DFT results

KTlTe2 (space group I4/mcm), antimony on the tellurium site, substituted fraction x = 1/16; HSE (remark: doubtful); calculated maximum gap around the Fermi energy: 0.748 eV; calculated HOMO-LUMO gap: 0.748 eV
TlGeI3 (space group Pnma), lead on the thallium site, substituted fraction x = 1/8; HSE; calculated maximum gap around the Fermi energy: 2.078 eV; calculated HOMO-LUMO gap: 0.000 eV
HfGe2SiO8 (space group Pm); DD-r2SCANH; calculated maximum gap around the Fermi energy: 4.780 eV; calculated HOMO-LUMO gap: 4.780 eV
BiNbO4 (space group P-1), Sr substituting for Bi (6-fold site), 25% Sr; DD-r2SCANH; calculated maximum gap around the Fermi energy: 2.503 eV; calculated HOMO-LUMO gap: 1.147 eV; total spin magnetic moment of the cell: 1 Bohr magnetons; maximum site-projected spin moment: 0.194 Bohr magnetons; vs expt.: BiNbO4 (P-1): optical gap 3.36 eV (at an unstated temperature, by diffuse reflectance, on a polycrystal)
Mo4SSeTe6 (space group P1); DD-r2SCANH; calculated maximum gap around the Fermi energy: 0.714 eV; calculated HOMO-LUMO gap: 0.714 eV
K2SrNiN6O12 (space group Fm-3), neutral missing potassium atom, supercell of 44 atoms; DD-RSH-CAM; calculated maximum gap around the Fermi energy: 4.581 eV; total spin magnetic moment of the cell: 3 Bohr magnetons; maximum site-projected spin moment: 1.695 Bohr magnetons
wadsleyite (dimagnesium silicate), carbon on the silicon site, substituted fraction x = 1/8; r2SCAN+rVV10; calculated maximum gap around the Fermi energy: 5.131 eV; calculated HOMO-LUMO gap: 5.131 eV; vs expt.: undoped Mg2SiO4 (forsterite, Pnma): optical gap 7.5 eV (single crystal, onset of absorption, possibly excitonic, band gap may be higher, optical transmission)
Sr2Ti3O8 (space group C2/m); HSE; calculated maximum gap around the Fermi energy: 4.494 eV; calculated HOMO-LUMO gap: 4.494 eV
ScIn5CN5 (space group P1), small pair separation; HSE; calculated maximum gap around the Fermi energy: 1.042 eV; calculated HOMO-LUMO gap: 1.042 eV
Cs2LaLuS4 (space group P-3m1), neutral missing lanthanum atom, supercell of 32 atoms; r2SCAN+rVV10; calculated maximum gap around the Fermi energy: 2.285 eV; calculated HOMO-LUMO gap: 0.000 eV
CsNiC2N2Br (space group I4/mmm), neutral carbon on the nitrogen site, supercell of 28 atoms; HSE (remark: doubtful); calculated maximum gap around the Fermi energy: 1.420 eV
BaTiV2O8 (space group C2/m); DSH; calculated maximum gap around the Fermi energy: 5.383 eV; calculated HOMO-LUMO gap: 5.383 eV
beta-indium(II) selenide, lutetium on the indium site, substituted fraction x = 1/16; HSE06+D3(BJ); calculated maximum gap around the Fermi energy: 1.062 eV; calculated HOMO-LUMO gap: 1.062 eV; vs expt.: InSe (P63/mmc): band gap 1.34 eV (as the energy of the lowest free exciton, at 17 K, by optical absorption, on a single crystal)
Rb3SbF6 (space group R3), Zn substituting for Sb, 1 in 4; GGA-PBEsol; calculated maximum gap around the Fermi energy: 4.096 eV; calculated HOMO-LUMO gap: 0.000 eV
Pb5SSe3Te (space group Cm), neutral missing selenium atom (site 1 of 3), supercell of 30 atoms; GW (G0W0@PBEsol); calculated maximum gap around the Fermi energy: 0.540 eV; calculated HOMO-LUMO gap: 0.540 eV
chalcopyrite copper indium selenide, arsenic on the indium site, 25% As doping; r2SCAN+D4; calculated maximum gap around the Fermi energy: 0.303 eV; calculated HOMO-LUMO gap: 0.303 eV; vs expt.: undoped CuInSe2 (chalcopyrite, I-42d): band gap 1.04 eV
Cs2Ag2HfSe4 (space group C222), scandium on the hafnium site, substituted fraction x = 1/4; r²SCAN; calculated maximum gap around the Fermi energy: 2.309 eV; calculated HOMO-LUMO gap: 0.000 eV
cubic rubidium trifluorocadmate (space group Pm-3m); r²SCAN; calculated maximum gap around the Fermi energy: 3.902 eV; calculated HOMO-LUMO gap: 3.902 eV
Cd7Se2Te5 (space group R3m), zinc on the cadmium site (site 4 of 7), substituted fraction x = 1/21; HSE; calculated maximum gap around the Fermi energy: 1.050 eV; calculated HOMO-LUMO gap: 1.050 eV; vs expt.: Cd7Se2Te5 (alloy, F-43m): band gap 1.39 eV (film, 295 K, band-edge)
MgCd4S2Se3 (space group Cm), nitrogen on the sulfur site (next to 4 Cd), substituted fraction x = 1/6; r²SCAN; calculated maximum gap around the Fermi energy: 1.162 eV; calculated HOMO-LUMO gap: 0.000 eV
Sr2SnO4 (space group P42/ncm); GW (G0W0@PBEsol); calculated maximum gap around the Fermi energy: 4.639 eV; calculated HOMO-LUMO gap: 4.639 eV; vs expt.: Sr2SnO4 (Cmce): optical gap 4.6 eV (roughly, at an unstated temperature, by optical absorption)
CsRb2IrO4 (space group I-4m2), nitrogen on the oxygen site, substituted fraction x = 1/16; GW (G0W0@r2SCAN); calculated maximum gap around the Fermi energy: 2.251 eV; calculated HOMO-LUMO gap: 2.251 eV
PbB2ZrO6 (space group R-3); TM; calculated maximum gap around the Fermi energy: 3.995 eV; calculated HOMO-LUMO gap: 3.995 eV
rhombohedral barium metatitanate, lutetium on the titanium site, substituted fraction x = 1/7; HSE (remark: doubtful: a missing or small moment may come from starting with too little spin, or none); calculated maximum gap around the Fermi energy: 3.906 eV; vs expt.: undoped BaTiO3 (tetragonal, P4mm): band gap 3.3 eV